cubic MgBe$_{3}$Se$_{4}$ [P$\bar{4}$3m, no. 215], -3% equibiaxial strain in (001)
functional: B1WC
calculated VBM–CBM gap: 3.30 eV

monoclinic Rb$_{2}$TlTb$_{3}$S$_{6}$ [C2/m, no. 12]
functional: r²SCAN
calculated VBM–CBM gap: 1.29 eV

tetragonal MgSn$_{5}$O$_{6}$ [P4mm, no. 99]
functional: r²SCAN+D3(BJ)
calculated VBM–CBM gap: 0.56 eV

ordered Pb$_{2}$CdTe$_{0.5}$S$_{0.5}$Se$_{2}$ [C2]
functional: HSE06
calculated VBM–CBM gap: 0.78 eV

Sr2ZrTiO6 [P21/c]
functional: r²SCAN
calculated VBM–CBM gap: 3.14 eV

NbCo2 [P63/mmc]
functional: HSE06
calculated VBM–CBM gap: 0.00 eV
lab value: NbCo2 (MgCu2 type, Fd-3m): band gap = 0 eV (a metal, no gap)

orthorhombic TiGa$_{2}$ [Cmmm, no. 65], -1.2% [010] uniaxial strain
functional: r²SCAN
calculated VBM–CBM gap: 0.00 eV

α-KrF$_{2}$ [I4/mmm, no. 139], P = 0.5 GPa
functional: HSE06+D3
calculated VBM–CBM gap: 5.36 eV

cubic Ba$_{2}$CoPO$_{6}$ [Fm$\bar{3}$m, no. 225], spin-restricted
functional: HSE12s
remark: doubtful
calculated VBM–CBM gap: 1.34 eV

trigonal ZrSnSe$_{2}$Te$_{2}$ [P$\bar{3}$m1, no. 164], keeping the ZrPtSe$_{2}$Te$_{2}$ lattice
functional: r²SCAN
calculated VBM–CBM gap: 0.00 eV

Fe2Co7Ni3 [Cm]
functional: HSE06
calculated VBM–CBM gap: 0.00 eV

orthorhombic MnFe$_{5}$CoNi [Immm, no. 71]
functional: LDA
calculated VBM–CBM gap: 0.00 eV

cubic V$_{3}$Co [Pm$\bar{3}$n, no. 223], -3% [001] uniaxial strain
functional: PBEsol
calculated VBM–CBM gap: 0.00 eV

rhombohedral MgScAlHfO$_{6}$ [R3, no. 146]
functional: HSE06
calculated VBM–CBM gap: 6.43 eV

T-phase BiFeO$_{3}$, +1.5% [100] uniaxial strain
functional: optB88-vdW
calculated VBM–CBM gap: 0.57 eV

Sr3IrC3P2N [Pm]
functional: PBEsol
calculated VBM–CBM gap: 0.21 eV

triclinic C$_{16}$H$_{8}$F$_{6}$O$_{6}$S$_{2}$ [P$\bar{1}$, no. 2]
functional: HSE06+D3
calculated VBM–CBM gap: 2.72 eV

Ir2Rh3Ag [P3m1]
functional: SCAN
calculated VBM–CBM gap: 0.00 eV

orthorhombic ZrV$_{5}$ [Cmmm, no. 65]
functional: HSE12s
remark: doubtful: it relaxed to a cell whose proportions differ from the given one's by over 8%
calculated VBM–CBM gap: 0.00 eV

RuO4 [C2/c], -1% biaxial strain in the (001) plane
functional: HSE06+D3
calculated VBM–CBM gap: 3.85 eV

orthorhombic ordered Sr$_{1.5}$Ca$_{1.5}$Zn [Pmmm, no. 47]
functional: r²SCAN
calculated VBM–CBM gap: 0.00 eV

CaNO2Ta [No. 140]
functional: HSE06
calculated VBM–CBM gap: 2.30 eV
lab value: CaNO2Ta (orthorhombic perovskite, Pnma): band gap = 2.47 eV (powder, UV-vis diffuse reflectance)

HfW3C2N2 [R-3m]
functional: HSE06
calculated VBM–CBM gap: 0.00 eV

trigonal LaBiCu$_{2}$O$_{4}$ [P$\bar{3}$m1, no. 164], keeping the LaYCu$_{2}$O$_{4}$ lattice
functional: DSH
calculated VBM–CBM gap: 2.90 eV